r2SCAN gives orthorhombic Mo6B3C (Amm2, #38) a lattice constant a of 3.132 Å, a lattice constant b of 8.428 Å, a lattice constant c of 8.505 Å, a density of 9.173 g/cm³ and a mean distance to the nearest neighbour of 2.186 Å.
r2SCAN+rVV10 gives monoclinic Sr3MgCo2O6 (C2, #5) (remark: not the ground state) a largest spin moment on one atom of 2.421 μB and an energy of mixing from SrMgO2 and SrCoO2 in the P3121 structure of -3.943 meV/atom.
LDA gives rhombohedral lanthanum ferrite (R-3c, #167) (-1% strain applied along the [0001] axis) a density of states within about 0.2 eV of the Fermi level of 0.479 states/eV per atom, a spin polarisation near the Fermi level of -50.07 % and a largest spin moment on one atom of 3.475 μB. Experimentally, unstrained LaFeO3 (Pnma) has an ordered moment of 4.65 μB (for Fe, 43 K, neutron powder diffraction).
HSEsol predicts that trigonal CdZn2S3 (P31m, #157) has a calculated smallest direct gap of 2.664 eV.
HISS gives Ag2P2O7 (C2/m) a volume of 13 Å³ per atom.
r2SCAN gives rhombohedral Ag2Ni3In (R-3m, #166) a resistivity from phonons at 300 K (along c) of 25.11 μΩ cm, an electron-phonon coupling constant λ of 0.326 and an electrons' mean free path at 300 K of 5.222 nm.
LDA predicts that tetragonal MgAl2Se4 (P-42m, #111) has a shear modulus (Hill average) of 20.42 GPa, a Young's modulus (Hill average) of 53.15 GPa, an elastic constant C11 of 66.11 GPa, an elastic constant C12 of 49.36 GPa and an elastic constant C13 of 30.32 GPa.
HLE17 gives Ba3Sr3P3ICl2 (Cm) (-3.6% biaxial strain in the (001) plane) a calculated smallest direct gap of 1.995 eV.